Calculated properties

Formula  Symmetry  Case  Method  Remark  Result  experiment
MoW3S3Se5  P3m1, trigonal  -  PBE0  -  calculated maximum bandgap in the neighbourhood of the Fermi energy 1.638 eV; calculated ε(lowest unoccupied) − ε(highest occupied) 1.638 eV  -
SC16 GaAs  Pa-3  Cl substituting for As, 1 in 16  r2SCAN0  -  calculated maximum bandgap in the neighbourhood of the Fermi energy 1.301 eV; calculated ε(lowest unoccupied) − ε(highest occupied) 1.301 eV  undoped GaAs (sphalerite, F-43m): band gap 1.42 eV (298 K)
TlO3Cl  R3m  -  HSE06  -  calculated maximum bandgap in the neighbourhood of the Fermi energy 5.682 eV; calculated ε(lowest unoccupied) − ε(highest occupied) 5.682 eV  -
ScGaAlN3  Cmc21  neutral Sc interstitial, 24-atom cell  DD-r2SCANH  doubtful  calculated maximum bandgap in the neighbourhood of the Fermi energy 1.332 eV  -
monoclinic AlNbO4  C2/m  P substituting for O (site 1 of 4), 1 in 32  HSE06  -  calculated maximum bandgap in the neighbourhood of the Fermi energy 2.006 eV; calculated ε(lowest unoccupied) − ε(highest occupied) 2.006 eV; total magnetic moment per cell 1 Bohr magnetons; largest single-site spin moment (m_max) 0.424 Bohr magnetons  -
RbCN5O2  P1, triclinic  -  r2SCAN  -  calculated maximum bandgap in the neighbourhood of the Fermi energy 3.249 eV; calculated ε(lowest unoccupied) − ε(highest occupied) 3.249 eV  -
Al3GaP2Sb2  Cm, monoclinic  Ge_P center (next to 2 Al and 2 Ga), 1/12 substitution  r2SCAN+SOC  -  calculated maximum bandgap in the neighbourhood of the Fermi energy 0.860 eV; calculated ε(lowest unoccupied) − ε(highest occupied) 0.000 eV  -
YSeO3F  P2_1/c, monoclinic  P_O center (3-fold site), 1/12 substitution  evGW@r2SCAN  -  calculated maximum bandgap in the neighbourhood of the Fermi energy 3.834 eV; calculated ε(lowest unoccupied) − ε(highest occupied) 3.834 eV  -
MnMg2O3  Immm, orthorhombic  Au_Mn center, 1/6 substitution  r2SCAN  -  calculated maximum bandgap in the neighbourhood of the Fermi energy 0.639 eV; calculated ε(lowest unoccupied) − ε(highest occupied) 0.639 eV  -
CdZn3Se4  P-4m2  Sb substituting for Zn (site 1 of 2), 8.33% Sb  r2SCAN  -  calculated maximum bandgap in the neighbourhood of the Fermi energy 0.610 eV; calculated ε(lowest unoccupied) − ε(highest occupied) 0.000 eV  CdZn3Se4 (alloy, F-43m): band gap 2.46 eV (film, 15 K, photoluminescence)
TlCaI3  -  Hg_Tl center in a sheet, 1/6 substitution  HSE12  -  calculated maximum bandgap in the neighbourhood of the Fermi energy 2.034 eV; calculated ε(lowest unoccupied) − ε(highest occupied) 1.278 eV; total magnetic moment per cell 1 Bohr magnetons; largest single-site spin moment (m_max) 0.407 Bohr magnetons  -
Sn2Mg25Te27  Cm, monoclinic  closely spaced dopants  HSE06  -  calculated maximum bandgap in the neighbourhood of the Fermi energy 1.779 eV; calculated ε(lowest unoccupied) − ε(highest occupied) 1.779 eV; pair association energy (negative favors association) -0.035 eV  -
SnMg2SiN4  I-4, tetragonal  Sb_Si center, doped at 1 in 4, biaxially strained by -1.5% in the (001) plane  HSE06  -  calculated maximum bandgap in the neighbourhood of the Fermi energy 2.770 eV; calculated ε(lowest unoccupied) − ε(highest occupied) 0.000 eV  -
GeSi11  P31m, trigonal  Ge_Si^0 center (site 4 of 5), 36-atom host supercell  HSE06  -  calculated maximum bandgap in the neighbourhood of the Fermi energy 0.957 eV; calculated ε(lowest unoccupied) − ε(highest occupied) 0.957 eV  -
B5P2As2Sb  Imm2  C substituting for B (next to 2 As and 2 Sb), 1 in 25  HSE06  -  calculated maximum bandgap in the neighbourhood of the Fermi energy 1.153 eV; calculated ε(lowest unoccupied) − ε(highest occupied) 0.000 eV  -
Ca3STe2  P63/mmc  neutral Te-on-S antisite, 36-atom cell  HSE06  -  calculated maximum bandgap in the neighbourhood of the Fermi energy 2.350 eV; calculated ε(lowest unoccupied) − ε(highest occupied) 2.350 eV  -